Q: What does r²SCAN+D3(BJ) give for ordered Sr<sub>0.5</sub>Ca<sub>0.5</sub>CuF<sub>4</sub> (I-4, No. 82)?
A: The highest spin magnetic moment among all atomic sites is 0.783 μB.

Q: What does HSE06 give for a neutral O-site vacancy (site 4 of 4) in NbWTi2O8 (niobium tungsten titanium oxide) (Cmm2) (24 atoms per supercell)?
A: The density of states within about 0.4 eV of the Fermi energy is 0.261 states/eV per atom.

Task: estimate the r2SCAN result for the (100) surface of RbIO2F2 (Pca21) (8.4 Å film).
Answer: E<sub>vac</sub> − E<sub>VBM</sub> 6.6 eV

Task: estimate the r2SCAN result for a neutral Al vacancy (site 1 of 7) in ordered In<sub>0.125</sub>Al<sub>0.875</sub>P<sub>0.25</sub>As<sub>0.75</sub> (R3m, No. 160) (48-atom supercell, referenced to the pure elements).
Answer: formation energy E<sub>f</sub> 4.7 eV

Q: What does SOGGA give for PrCu2Sn2 (P4/nmm, no. 129)?
A: The density of states within about 0.2 eV of the Fermi energy is 1.894 states/eV per atom, the spin polarization near the Fermi level is 80.02 % and the highest spin magnetic moment among all atomic sites is 2.008 μB.

Task: estimate the HSE06+D3 result for ordered GaTe<sub>0.5</sub>S<sub>0.5</sub> (P-3m1, No. 164).
Answer: m<sub>e</sub>* 0.21 m_0

Task: estimate the PBEsol result for ordered In<sub>0.2</sub>Al<sub>0.8</sub>N (I-4, No. 82).
Answer: C<sub>33</sub> 265.4 GPa, C<sub>44</sub> 151.7 GPa, polycrystalline Poisson's ratio ν (Hill average) 0.267, Vickers hardness H<sub>V</sub> from an empirical formula 15.49 GPa, longitudinal wave velocity of the polycrystalline aggregate 8.667 km s⁻¹ and transverse sound velocity v<sub>t</sub> of the polycrystalline aggregate 4.886 km s⁻¹

Task: estimate the r2SCAN result for the (001) facet of orthorhombic YFeO<sub>3</sub> (thickness t = 5.1 Å).
Answer: γ<sub>surf</sub> 1.5 J/m^2

Task: estimate the r2SCAN result for PtPS (P2<sub>1</sub>3, No. 198).
Answer: density of states within about 0.4 eV of the Fermi energy 0.467 states/eV per atom

Task: estimate the r²SCAN+SOC result for the (010) facet of TaNb<sub>2</sub>Mo<sub>3</sub> (Cmm2, No. 35) (thickness t = 11.4 Å).
Answer: density of states within about 0.2 eV of the Fermi energy 0.842 states/eV per atom

Experiment gives Ga2Te5 (I4/m) a smallest direct gap of 1.36 eV (film, optical absorption corrected for scattering).
Task: estimate the DD-PBE0 result for Ga<sub>2</sub>Te<sub>5</sub> (I4/m, No. 87).
Answer: calculated widest DOS gap near the Fermi level E<sub>F</sub> 1.396 eV and calculated gap between the highest occupied and lowest unoccupied levels 1.396 eV

Q: What does PBEsol give for the (001) facet of Ta<sub>2</sub>Mo (P4/nmm, No. 129) (thickness t = 9.8 Å)?
A: The γ<sub>surf</sub> is 3.2 J/m^2.

Q: What does r²SCAN+SOC give for W incorporated on the Nb sublattice (site 1 of 2) in ZrNb<sub>2</sub>VN<sub>4</sub> (Pmm2, No. 25) (sublattice concentration 1/8)?
A: The substitutional energy is 1.8 eV.

Task: estimate the SevenNet-l3i5 (machine-learned potential) result for Se incorporated on the B sublattice (9-fold site) in Ta<sub>3</sub>B<sub>4</sub> (Immm, No. 71) (sublattice concentration 1/20).
Answer: substitutional energy 3.9 eV

Q: What does PBEsol give for N incorporated on the O sublattice (site 2 of 4) in KB<sub>2</sub>TaO<sub>6</sub> (Pmn2<sub>1</sub>, No. 31) (sublattice concentration 1/24)?
A: The cell spin magnetic moment is 1 μB and the highest spin magnetic moment among all atomic sites is 0.620 μB.

Q: What does HISS give for pyrite-type PdN<sub>2</sub> (remark: doubtful: the k-points may have missed a band edge, or a crossing of bands)?
A: The calculated widest DOS gap near the Fermi level E<sub>F</sub> is 0.360 eV and the calculated gap between the highest occupied and lowest unoccupied levels is 0.360 eV.

Q: What does DD-RSH-CAM give for Cd incorporated on the Ga sublattice in rock-salt GaN (sublattice concentration 1/27)?
A: The calculated gap between the highest occupied and lowest unoccupied levels is 0.000 eV.

Q: What does r2SCAN give for SrMo<sub>3</sub>W<sub>3</sub>S<sub>8</sub> (P1, No. 1)?
A: The formation energy per atom is -1.0 eV per atom.

Task: estimate the r2SCAN result for Al incorporated on the In sublattice (site 2 of 5) in In<sub>5</sub>GaP<sub>4</sub>Sb<sub>2</sub> (Cm, No. 8) (sublattice concentration 1/15).
Answer: substitutional energy -0.5 eV

Task: estimate the HSE06 result for Au incorporated on the Pb sublattice (site 1 of 2) in MgPb<sub>2</sub>SnTe<sub>4</sub> (P2/m, No. 10) (sublattice concentration 1/8).
Answer: calculated widest DOS gap near the Fermi level E<sub>F</sub> 0.348 eV and calculated gap between the highest occupied and lowest unoccupied levels 0.000 eV

Task: estimate the GAM result for SrYAuSe<sub>3</sub> (P2<sub>1</sub>/m, No. 11).
Answer: calculated E<sub>g</sub> 0.6 eV

Task: estimate the PBEsol result for Zn substituting for Fe (site 2 of 3) in Fe3Co (C2/m) (1 in 24).
Answer: substitutional energy 0.2 eV

Q: What does r2SCAN give for the (10-10) facet of La<sub>3</sub>RhAl<sub>3</sub>Sn<sub>2</sub> (P-62m, No. 189) (thickness t = 19.3 Å)?
A: The vacuum work function is 3.0 eV.

Q: What does LDA give for the (001) facet of PdIn<sub>4</sub> (P4/nbm, No. 125) (thickness t = 5.8 Å) (remark: doubtful: the k-mesh, or the interpolation on it, may be too coarse)?
A: The vacuum work function is 4.4 eV.